SrKAs [P4/nmm, tetragonal] was studied in AM05, where its calculated energy gap equals 0.91 eV. GaRhLi₂ [F4̄3m, cubic] ((001) in-plane biaxial strain of +1.2%) was studied in PBEsol+DMFT, where its calculated energy gap equals 0.00 eV. Na₃Ba₃As₂Bi [P6̄2m, hexagonal] was studied in DFT-HSE06, where its calculated energy gap equals 1.28 eV. Within HSE06+D3, Nb₂FeS₆ [Cm, monoclinic] is found to have a calculated energy gap of 1.84 eV. Within DFT-HSE06, AgCNS [C2/c, monoclinic] (under +6.75% shear between [100] and [010]) is found to have a calculated energy gap of 3.54 eV. Experiment gives AgCNS (C2/c) a band gap of 3.4 eV (powder, nanostructure, diffuse reflectance). Within HSE06+D3(BJ), NbMoS4 [R3m] is found to have a calculated energy gap of 0.00 eV. Within r2SCANh, Ca2ScIn3O8 [Cm] is found to have a calculated energy gap of 3.92 eV. Within HSEsol, CoPSe [P2₁/c, monoclinic] (3 GPa) is found to have a calculated energy gap of 0.85 eV. GaY₃O₆ [Cmc2₁, orthorhombic] (uniaxially strained by +2.4% along [100]) was studied in DFT-HSE06, where its calculated energy gap equals 5.30 eV. In experiments on unstrained GaY3O6 (Cmc21), the band gap is 5.49 eV (powder, UV-visible absorption). Ca2MgSO6 [Fm-3m] was studied in mBJ, where its calculated energy gap equals 4.58 eV. Si₂GeSn [Pmm2, orthorhombic] ((001) in-plane biaxial strain of +3%) was studied in DFT (LDA), where its calculated energy gap equals 0.00 eV. In₂SeS [P6̄m2, hexagonal] was studied in DFT (LDA), where its calculated energy gap equals 0.46 eV. Pt₆Hf₄CdMg₃ [Pm, monoclinic] was studied in rVV10, where its calculated energy gap equals 0.00 eV. Within OFR2, CoPtRu2Si5 [P3m1] is found to have a calculated energy gap of 0.00 eV. Within DFT-r2SCAN, Zn₃Sn₂CaO₆ [P4mm, tetragonal] is found to have a calculated energy gap of 0.00 eV. Within HSEsol+SOC, C14H4Se12 [P-1] (on the lattice of C14H4S12) is found to have a calculated energy gap of 1.19 eV. Within DFT-HSE06, Sn₄ZnNi₂ [R3̄m, rhombohedral] is found to have a calculated energy gap of 0.00 eV. CuPN₂ [I4̄2d, tetragonal] (uniaxially strained by -1.6% along [001]) was studied in DFT-HSE06, where its calculated energy gap equals 3.34 eV. GaZnCuSe₃ [Cm, monoclinic] (Cm chemical order, 57% hetero-pairs) was studied in DFT-PBEsol, where its calculated energy gap equals 0.00 eV. Ba₃GeAlSn₂ [Imm2, orthorhombic] (-4.5% strain along the [100] axis, no transverse cell relaxation) was studied in HISS, where its calculated energy gap equals 0.00 eV. Within HSEsol, hcp Fe [P63/mmc] (+2% uniaxial strain along [1-100]) is found to have a calculated energy gap of 0.00 eV. In experiments on unstrained Fe (phase not stated), the band gap is 0 eV (a metal, no gap). rock salt SrO [Fm3̄m, cubic] was studied in DFT-HSE06, where its calculated energy gap equals 4.77 eV. Measurements on it find a band gap of 5.7 eV. Within HSE06+D3(BJ), Hf2TaS5Te [P3m1] (-0.8% biaxial strain in the (0001) plane) is found to have a calculated energy gap of 0.00 eV. Within PBEsol+DMFT, Co₂CaAsP [I4mm, tetragonal] is found to have a calculated energy gap of 0.00 eV. Within DFT-r2SCAN, Ni₃Co₃Ru₂Ta₂Ti₂ [R3m, rhombohedral] is found to have a calculated energy gap of 0.00 eV. AlSiSb [P-3m1] was studied in DFT-HSE06 (remark: doubtful), where its calculated energy gap equals 0.27 eV. Within EV93, ZrHfCu [I4mm] is found to have a calculated energy gap of 0.00 eV. Within DD-RSH-CAM, C₈H₁₂S₄ [P1̄, triclinic] (0.5 GPa) is found to have a calculated energy gap of 4.27 eV. Within DFT-r2SCAN, Ru₆Zr₂C [Fm3̄m, cubic] is found to have a calculated energy gap of 0.00 eV. Within HSEsol, Cu₂BaO₂ [I4₁/amd, tetragonal] ((110) in-plane biaxial strain of +3%) is found to have a calculated energy gap of 2.82 eV. Sn₂Ag₃Cu₃Sb₂ [Pm, monoclinic] was studied in DFT-HSE06, where its calculated energy gap equals 0.00 eV. Sr₂Ca₂SiGe [P4̄m2, tetragonal] (4.5 GPa) was studied in DFT-HSE06, where its calculated energy gap equals 0.71 eV.